Calculated properties

Formula & Space group & System & experiment & Functional & Result \\
\hline
FeSi-type chromium monosilicide & - & ε_[110] = -4.5%, uniaxial & unstrained CrSi (cubic, P213): density 5.43 g/cm³ (theoretical density) & DFT-r2SCAN & mass density 5.739 g/cm³; mean nearest-neighbour (NN) spacing 2.276 Å; shortest Cr–X distance (X in the first shell) 2.245 Å; longest Cr–X distance (X = first-shell neighbor) 2.848 Å; strain averaged over the two transverse directions 1.250 % \\
orthorhombic Mn$_2$Au$_5$Si & Pbam, No. 55 & - & - & DFT-r2SCAN & mass density 13.92 g/cm³; mean nearest-neighbour (NN) spacing 2.666 Å; a 5.599 Å; cell parameter along the b axis 11.00 Å; lattice constant c 4.350 Å; average distance from the Mn site to its 12 nearest neighbors 2.911 Å \\
triclinic Mg$_2$Y$_2$Rh$_4$SnSi$_3$ & P$\bar{1}$, No. 2 & P$\bar{1}$ ordering, 42% unlike pairs & - & DFT-r2SCAN & mass density 6.628 g/cm³; mean nearest-neighbour (NN) spacing 2.565 Å; a 7.938 Å; cell parameter along the b axis 7.985 Å; lattice constant c 8.490 Å \\
AlN & Fmm2 & - & AlN (wurtzite, P63mc): density 3.3 g/cm³ (298 K) & rVV10 & mass density 2.673 g/cm³; mean nearest-neighbour (NN) spacing 1.816 Å; a 3.234 Å; cell parameter along the b axis 5.938 Å; lattice constant c 5.304 Å; average distance from the Al site to its 3 nearest neighbors 1.819 Å \\
monoclinic MnPtPdNi & P2/m, No. 10 & - & - & DFT-r2SCAN & mass density 12.34 g/cm³; mean nearest-neighbour (NN) spacing 2.658 Å; a 4.529 Å; cell parameter along the b axis 2.785 Å; lattice constant c 4.685 Å; conventional unit-cell parameter β 109.0 deg \\
Hf2SnS6 & P-3m1 & - & - & r2SCAN+rVV10 & mass density 5.476 g/cm³; mean nearest-neighbour (NN) spacing 2.548 Å; a 3.636 Å; lattice constant c 17.70 Å; average distance from the Hf site to its 6 nearest neighbors 2.540 Å \\
hexagonal Ba$_2$Cu$_2$BiAs & P$\bar{6}$m2, No. 187 & P$\bar{6}$m2 ordering, 50% unlike pairs & - & DFT-r2SCAN & mass density 6.780 g/cm³; mean nearest-neighbour (NN) spacing 2.840 Å; a 9.060 Å; lattice constant c 9.449 Å \\
tetragonal Ge$_2$SSe & P4/mmm, No. 123 & - & - & DFT-r2SCAN & mass density 5.087 g/cm³; mean nearest-neighbour (NN) spacing 2.755 Å; a 3.896 Å; lattice constant c 5.511 Å; average distance from the Ge site to its 6 nearest neighbors 2.755 Å \\
orthorhombic NaAgF$_2$ & Pmma, No. 51 & - & - & DFT-r2SCAN & mass density 5.094 g/cm³; mean nearest-neighbour (NN) spacing 2.394 Å; a 5.916 Å; cell parameter along the b axis 3.226 Å; lattice constant c 5.768 Å; average distance from the Na site to its 6 nearest neighbors 2.402 Å \\
tetragonal ThCuNO & P4/nmm, No. 129 & - & - & DFT-r2SCAN & mass density 10.45 g/cm³; mean nearest-neighbour (NN) spacing 2.301 Å; a 3.626 Å; lattice constant c 7.868 Å; average distance from the N site to its 4 nearest neighbors 2.266 Å \\
monoclinic Mn$_3$FePb$_2$F$_{12}$ & C2, No. 5 & - & - & DFT-r2SCAN & mass density 5.202 g/cm³; mean nearest-neighbour (NN) spacing 2.129 Å; a 11.79 Å; cell parameter along the b axis 9.524 Å; lattice constant c 5.555 Å; conventional unit-cell parameter β 118.0 deg \\
monoclinic CrIBr$_2$ & C2, No. 5 & AFM, alternating (001) planes & - & r2SCAN+rVV10 & mass density 4.730 g/cm³; mean nearest-neighbour (NN) spacing 2.562 Å \\
KTaO3 & Pm-3m & +0.5% biaxial strain in the (110) plane & unstrained KTaO3 (perovskite type, Pm-3m): density 7.013 g/cm³ (X-ray cell volume) & DFT-HSE06 & mass density 6.971 g/cm³; mean nearest-neighbour (NN) spacing 2.160 Å; shortest Ta–X distance (X in the first shell) 1.996 Å; longest Ta–X distance (X = first-shell neighbor) 2.004 Å; strain perpendicular to the (110) plane -0.326 % \\
Ti2MnNi2CoAl2 & P-4m2 & - & - & DFT-PBEsol & mass density 6.488 g/cm³; mean nearest-neighbour (NN) spacing 2.510 Å; a 4.091 Å; lattice constant c 5.824 Å; average distance from the Ni site to its 8 nearest neighbors 2.511 Å \\
orthorhombic OsSbP & Pmn2$_1$, No. 31 & - & - & DFT-r2SCAN & mass density 10.50 g/cm³; mean nearest-neighbour (NN) spacing 2.439 Å; a 3.095 Å; cell parameter along the b axis 5.554 Å; lattice constant c 6.311 Å; average distance from the Os site to its 6 nearest neighbors 2.525 Å \\
rhombohedral Au$_2$SnBi & R$\bar{3}$m, No. 166 & - & - & DFT-r2SCAN & mass density 12.37 g/cm³; mean nearest-neighbour (NN) spacing 2.861 Å; a 4.112 Å; lattice constant c 19.84 Å; minimum pair distance r$_{min}$ around Au sites 2.827 Å \\
RbK4AuAs2 & R-3m & - & - & DFT-HSE06 & mass density 3.694 g/cm³; mean nearest-neighbour (NN) spacing 3.103 Å; a 5.761 Å; lattice constant c 27.62 Å; average distance from the Au site to its 2 nearest neighbors 2.494 Å \\
CTe2 & Ibam & at 6 GPa & - & r2SCAN+D3(BJ) & mass density 6.925 g/cm³; mean nearest-neighbour (NN) spacing 2.168 Å; avg. 1NN shell distance (Te site) 2.168 Å \\
orthorhombic MgAl$_2$Se$_4$ & Ima2, No. 46 & ordered, space group C2 & - & DFT-HSE06 & mass density 3.727 g/cm³; mean nearest-neighbour (NN) spacing 2.401 Å; a 7.985 Å; cell parameter along the b axis 8.034 Å; lattice constant c 10.95 Å \\
RbMg2Zn2Bi3 & R-3m & - & - & DFT-r2SCAN & mass density 5.947 g/cm³; mean nearest-neighbour (NN) spacing 2.923 Å; a 4.638 Å; lattice constant c 40.10 Å; average distance from the Rb site to its 6 nearest neighbors 3.745 Å \\
Cu3Au-type ZrPt$_3$ & - & - & a = 3.99 Å (diffraction) & DFT-r2SCAN & mass density 17.23 g/cm³; mean nearest-neighbour (NN) spacing 2.846 Å; a 4.024 Å; average distance from the Zr site to its 12 nearest neighbors 2.846 Å \\
Mn2FeZnC & P4/mmm & - & - & DFT-PBEsol & mass density 7.454 g/cm³; mean nearest-neighbour (NN) spacing 2.039 Å; a 3.818 Å; lattice constant c 3.716 Å; average distance from the Fe site to its 2 nearest neighbors 1.858 Å \\
tetragonal BeCdSeTe & P$\bar{4}$m2, No. 115 & - & - & DFT-r2SCAN & mass density 5.354 g/cm³; mean nearest-neighbour (NN) spacing 2.461 Å; a 4.103 Å; lattice constant c 12.09 Å; average distance from the Be site to its 4 nearest neighbors 2.401 Å \\
hexagonal PtSn & - & - & density 13.18 g/cm³ (niggliite, nickeline group), a = 4.111, c = 5.439 Å (NiAs type (B8), X-ray diffraction) & DFT-r2SCAN & mass density 12.81 g/cm³; mean nearest-neighbour (NN) spacing 2.748 Å; a 4.140 Å; lattice constant c 5.480 Å; average distance from the Sn site to its 6 nearest neighbors 2.755 Å \\